| compound | symmetry | measured | theory | remark | result |
|---|---|---|---|---|---|
| Cu2Ta4O11 | C2/c | - | Boltzmann equation in r²SCAN | - | share of the lattice thermal conductivity that is tunnelling between modes at 300 K by the Boltzmann equation in r2SCAN 47.53 %; ratio of the lattice thermal conductivity in r2SCAN at 300 K in the best direction to that in the worst 1.71; lattice thermal conductivity in r2SCAN at 300 K in the worst direction 1.25 W/(m K); mean width of the phonons, as a share of their frequency, in r2SCAN at 300 K 6.9 %; mean lattice thermal conductivity at 300 K by the Boltzmann equation in r2SCAN 1.56 W/(m K) |
| Sc4GeTe4 | C2/m | - | Boltzmann equation in the hybrid HSE06 | without scattering by electrons | ratio of the best direction's lattice thermal conductivity to the worst's at 300 K by the Boltzmann equation in HSE06 1.60; lattice thermal conductivity in its worst direction at 300 K by the Boltzmann equation in HSE06 3.56 W/(m K); mean lattice thermal conductivity in HSE06 at 300 K 4.3 W/(m K) |
| Sc4Ga4O11 | P1 | - | r²SCAN+rVV10 | - | shear modulus 74 GPa; Young's modulus 190 GPa |
| HfMoSb4 | Cm | - | r²SCAN | without scattering by electrons | lattice thermal conductivity along a at 300 K by the Boltzmann equation in r2SCAN 7.53 W/(m K); lattice thermal conductivity along b at 300 K by the Boltzmann equation in r2SCAN 6.84 W/(m K); lattice thermal conductivity along c at 300 K by the Boltzmann equation in r2SCAN 7.86 W/(m K); mean lattice thermal conductivity with one isotope of each element at 300 K by the Boltzmann equation in r2SCAN 7.48 W/(m K); lattice thermal conductivity in its best direction at 300 K by the Boltzmann equation in r2SCAN 7.88 W/(m K) |
| BeZnSn2As4 | I-42m | - | HSE | - | calculated least direct gap 0.98 eV |
| NbVCo | Cmcm | - | r²SCAN | - | volume 14 Å³/atom |
| GdRh4B4 (103) | P42/nmc | - | r²SCAN | - | work function 4.4 eV |
| magnesium metagermanate | R3c | MgGeO3 (C2/c): volume = 10.88 Å³/atom (293 K, diffraction) | r²SCANh | - | volume 9 Å³/atom |
| Al9Si2O16(BO3) | Cm | - | r²SCAN | - | volume 11 Å³/atom |
| Ca2InTaO6 | P21/c | - | Slack's formula on r²SCAN's elastic constants | - | lattice thermal conductivity at 300 K by Slack's formula 8.17 W/(m K) |
| RbLa2Mn2O7 | I4/mmm | - | r²SCAN | - | density 6.30 g/cm³; energy above competing phases 64 meV/atom; cohesive energy 5.64 eV/atom; states at Fermi level 0.08 per eV per atom |
| CdAl4As4Se | R3m | - | r²SCAN+rVV10 with independent particles and HSE06's gap, at long wavelengths | - | long-wave birefringence by independent particles 0.048; long-wave refractive index by independent particles 2.78 |
| FeCo2B (101) | Pnma | - | r²SCAN | - | work function 4.3 eV |
| LiSc4Al3 | R-3m | - | linear response in r²SCAN | - | electron-phonon coupling λ 0.25 |
| Sc4Bi3Te | Cmmm | - | r²SCAN | - | width of the hyperbolic range of photon energy 0.00 eV; chroma C* 1; lightness L* 71; redness a* 0.00; yellowness b* -1; least plasma energy over polarisations 3.22 eV |
| ZrZn | Pm-3m | - | r²SCAN, for the best-conducting or the mean polarisation | above a zero of ε1 at 0.22 eV that is too damped to count | energy of the lowest plasmon for the best-conducting or the mean polarisation 15.27 eV |